Simulation summary

Task: estimate the PBEsol result for Cd2Si2PSbAs2 (C2).
Answer: ΔEf -0.1 eV/atom

Q: What does PBEsol give for tetragonal Ca2SeF2 (I4/mmm)?
A: The ΔEf is -3.1 eV/atom.

Q: What does r²SCAN give for SiO2 (R32) (at 10 GPa)?
A: The mean atomic volume is 14 A^3/atom.
Measurements on SiO2 (P3121) at ambient pressure find a volume of 12.62 Å³/atom (diffraction).

Task: estimate the revM06 result for orthorhombic scandium(III) selenide (Immm) (+1% uniaxial deformation along [010], cell otherwise fixed).
Answer: calculated direct band gap 3.848 eV
Experimentally, unstrained Sc2Se3 (Fddd) has a band gap of 2.13 eV.

Task: estimate the r²SCAN result for rhombohedral ScPt2Ga4 (R-3m).
Answer: N(E) within ~0.2 eV of EF 0.200 states/eV per atom

Task: estimate the HSE06+D3(BJ) result for InGaO3 (Cmc21) (-1.5% uniaxial strain along [100]).
Answer: mean atomic volume 12 A^3/atom
Measurements on unstrained InGaO3 (P63/mmc) find a volume of 11.42 Å³/atom (diffraction).

Q: What does r²SCAN give for orthorhombic Sn2Ge5C (Cmm2) (+1.6% equibiaxial strain in (100), other strain components zero)?
A: The calculated band-gap energy is 0.0 eV.

Task: estimate the PET-OMAD-S (machine-learned potential) result for orthorhombic Ta4Au (Fmmm) (-1% isotropic strain within the (010) plane).
Answer: mean atomic volume 17 A^3/atom

Task: estimate the SCAN result for tetragonal AgYSn2 (P4/mmm) (remark: doubtful).
Answer: mean Fermi velocity ⟨vF⟩ 6.657 10⁵ m/s

Q: What does MACE-MPA-0 (machine-learned potential) give for hexagonal W5VN6 (P-6m2)?
A: The lowest Γ-point phonon frequency excluding acoustic modes (imaginary reported as negative) is 57.85 1/cm.

Task: estimate the WC result for rhombohedral Ba2SSe (R3m).
Answer: mean atomic volume 34 A^3/atom

Q: What does r²SCAN give for BeZn2CdSe4 (P-42m)?
A: The density is 5.211 g/cm³, the average nearest-neighbor distance ⟨dNN⟩ is 2.368 Å, the lattice parameter a is 5.687 Å, the lattice constant c is 5.597 Å, the mean nearest-neighbour (NN) distance of zinc for a coordination number of 4 is 2.467 Å and the mean nearest-neighbour (NN) distance of cadmium for a coordination number of 4 is 2.604 Å.